Computed values

According to r²SCAN, Sc4TeSe (space group P21/m, #11) has a formation energy from the elements of -0.97 eV atom⁻¹.
According to r²SCAN, WCr (space group Imma, #74) has a formation energy from the elements of 0.18 eV atom⁻¹.
According to r²SCAN, Pt2Al (space group Pnma, #62) has a formation energy from the elements of -0.90 eV atom⁻¹. Experiment gives Pt2Al (Pmma) a formation enthalpy of -264 kJ/mol, or -0.9121 eV/atom (quoted from the de Boer 1988 and Pretorius 1991 compilations).
According to r²SCAN, CsCuBrF2 (space group Cmcm, #63) has a formation energy from the elements of -1.89 eV atom⁻¹.
At the r²SCAN level, Pd6Pt3Ga (space group P21/m, #11) shows a formation energy from the elements of -0.21 eV atom⁻¹.
According to r2SCAN+U, Ca2AlMoO5 (space group Cc, #9) has a formation energy from the elements of -2.96 eV atom⁻¹.
At the r2SCAN+rVV10 level, Ga2SbS4 (space group I4/m) shows a formation energy from the elements of -0.56 eV atom⁻¹.
At the r²SCAN level, Au4Ga4Sn3 (space group Immm, #71) shows a formation energy from the elements of -0.08 eV atom⁻¹.
According to r2SCAN+rVV10, K2Sc2ZrTe6 (space group C2/m) has a formation energy from the elements of -1.36 eV atom⁻¹.
According to r²SCAN, Rb2Mg5P4 (space group Cmcm, #63) has a formation energy from the elements of -0.81 eV atom⁻¹.
According to r2SCAN+rVV10, C4H18N2O9P2 (space group P-1, #2) has a formation energy from the elements of -0.93 eV atom⁻¹.
At the r2SCAN+rVV10 level, CsNpSe3 (space group Pm-3m, #221) shows a formation energy from the elements of -1.41 eV atom⁻¹.